Computed values

When Ag3F8Li3Zn (R-3m) is calculated with HSE06 hybrid DFT, the calculated E_gap is 3.9 eV. We ran HSE06 hybrid DFT on Cl6CuK2V (C2) and found that its calculated E_gap is 2.0 eV. We ran r2SCAN+rVV10 on Cs2F2ITl (P4/mmm) and found that its calculated E_gap is 2.2 eV. We ran HSE06 hybrid DFT on RbScTi2O6 (C2/c) and found that its calculated E_gap is 4.9 eV. We ran HSE06 hybrid DFT on F6OSn4 (P212121) and found that its calculated E_gap is 4.0 eV. When Sm4O4Se3 (Amm2) is calculated with HSE06 hybrid DFT (remark: 4f levels left out), the calculated E_gap is 2.1 eV. As measured, Sm4O4Se3 (Amm2) has a band gap of 1.9 eV (diffuse reflectance). We ran r2SCAN+rVV10 on K2Se3Ti (C2/c) and found that its calculated E_gap is 1.2 eV. When C22H22MnN8O6S2 (P-1) is calculated with HSE06 hybrid DFT, the calculated E_gap is 2.8 eV. We ran HSE06 hybrid DFT on C17H13N3O2S (P-1) and found that its calculated E_gap is 3.3 eV. When C8H6BrNS (P212121) is calculated with HSE06 hybrid DFT, the calculated E_gap is 3.0 eV. When Ac4TiO4Se4 (C2/m) is calculated with HSE06 hybrid DFT, the calculated E_gap is 1.6 eV. When BiNiO6Pu (P-31c) is calculated with r2SCAN+U, the calculated E_gap is 1.0 eV. We ran HSE06 hybrid DFT on C14H20O3 (P-1) and found that its calculated E_gap is 5.1 eV. We ran HSE06 hybrid DFT on F3Yb (Pnma) and found that its calculated E_gap is 6.3 eV. When NNa5O4Os (Cmcm) is calculated with HSE06 hybrid DFT, the calculated E_gap is 2.5 eV. When Cs4H4O16S3Se (P1) is calculated with HSE06 hybrid DFT, the calculated E_gap is 6.3 eV. When Cu8Fe2O21P4 (C2) is calculated with HSE06 hybrid DFT, the calculated E_gap is 2.4 eV. We ran HSE06 hybrid DFT on BeHgO4P (Pna21) and found that its calculated E_gap is 0.0 eV. When AsKO8V2 (C2/m) is calculated with HSE06 hybrid DFT, the calculated E_gap is 4.1 eV. We ran HSE06 hybrid DFT on O10Sr2W3 (C2/m) and found that its calculated E_gap is 0.8 eV. When Au2MgSrZn2 (P-3m1) is calculated with r2SCAN meta-GGA, the calculated E_gap is 0.0 eV. When CaS8V4 (Cm) is calculated with r2SCAN meta-GGA, the calculated E_gap is 0.1 eV. When SrCaPb (Pnma) is calculated with HSE06 hybrid DFT, the calculated E_gap is 0.6 eV. We ran HSE06 hybrid DFT on Ag2BaF8Zr (P2/m) and found that its calculated E_gap is 4.4 eV.